Computed values

* Rh$_3$Ni$_3$Ru$_2$Al$_8$ in #123, P4/mmm order with 67% unlike pairs: r²SCAN volume per atom 12.7 Å^3/atom
* rock salt SrS in #225: GGA-PBEsol volume per atom 26.7 Å^3/atom; vs experiment: volume = 27.27 Å³/atom (diffraction)
* Nb3MoRu2 in P4/mmm: BEEF-vdW volume per atom 16.4 Å^3/atom
* CaSnAs$_2$O$_8$ in #12: r²SCAN calculated energy band gap 3.08 eV
* CaRuFeGe$_2$ in #119: LDA volume per atom 16.4 Å^3/atom
* MnPd$_6$In in #123: SevenNet-0 (machine-learned potential) ΔH$_f$ -0.34 eV atom⁻¹
* IrPtCu$_2$Al$_2$ in #42: HSE electronic DOS in a window of about ±0.2 eV centered on the Fermi energy 0.355 states/eV per atom
* Zr6SiGe5 in C2: r²SCAN electronic DOS in a window of about ±0.4 eV centered on the Fermi energy 0.348 states/eV per atom
* NiAl$_5$ in #164: rSCAN calculated energy band gap 0.00 eV
* Nb$_3$Pd in #223: HISS VRH Poisson's ratio 0.311, longitudinal acoustic velocity (polycrystalline average) 5.963 km s⁻¹, speed of sound (shear waves, polycrystal) 3.122 km s⁻¹, Debye temperature from elastic constants 403.4 K
* LaCuO$_3$ in #167, -3% uniaxial strain along [0001], other dimensions held: HSE electronic DOS in a window of about ±0.2 eV centered on the Fermi energy 0.156 states/eV per atom
* CsCl-type ReAl: r²SCAN incompressibility 240 GPa
* Li$_2$HgBr$_4$ in #40: HSE ΔH$_f$ -1.24 eV atom⁻¹
* VTe$_2$ in #205: LDA maximum atom-resolved spin moment 2.222 μ_B, total energy relative to the octahedrally coordinated 1T polytype 155.2 meV atom⁻¹, isotropic shear modulus μ (Hill approximation) 42.98 GPa, modulus of elasticity (Hill average) 108.3 GPa, VRH Poisson's ratio 0.260, longitudinal acoustic velocity (polycrystalline average) 4.345 km s⁻¹
* C$_3$HClTe$_3$ in #14, at 6 GPa: r²SCAN+D3(BJ) volume per atom 18.4 Å^3/atom
* high cristobalite (SiO$_2$): rigid-ion Morse (force field) volume per atom 17.0 Å^3/atom; vs experiment: volume = 15.04 Å³/atom (diffraction)
* KAgTlAlS$_4$ in #82: LMBJ electron band mass 0.58 m0
* C$_{14}$H$_8$N$_2$Se$_3$ in #29, at 4 GPa: DSH (remark: doubtful: differences from other cells or methods may come from unequal k-meshes, smearings or other settings) calculated energy band gap 2.26 eV
* OCl$_2$ in #141, at 2 GPa: GLLB-SC electron band mass 1.11 m0
* Rh4AuIn3 in P4/mmm: PET-OMat-S (machine-learned potential) isotropic shear modulus μ (Hill approximation) 56.21 GPa, modulus of elasticity (Hill average) 150.3 GPa, C11 249.2 GPa, C12 78.69 GPa, C13 132.6 GPa, C33 193.9 GPa
* Sr$_2$ZrHfO$_6$ in #225: r²SCAN+rVV10 (remark: doubtful) m$_h$* (harmonic average over directions) 1.246 m0
* Rh$_5$Cu$_2$ in #71, +2.4% uniaxial strain along [001], other dimensions held: HSE electronic DOS in a window of about ±0.2 eV centered on the Fermi energy 0.765 states/eV per atom, ΔE vs. the undeformed cell 8.157 meV atom⁻¹, tension-positive uniaxial stress 7.942 GPa
* Mg₂Zr₂AgPdIn₂ in P-4m2, tetragonal: r²SCAN ΔH$_f$ -0.33 eV atom⁻¹
* CaAl$_2$Te$_4$ in #97, +3% biaxial strain in the (110) plane: LMBJ m$_h$* (harmonic average over directions) 0.602 m0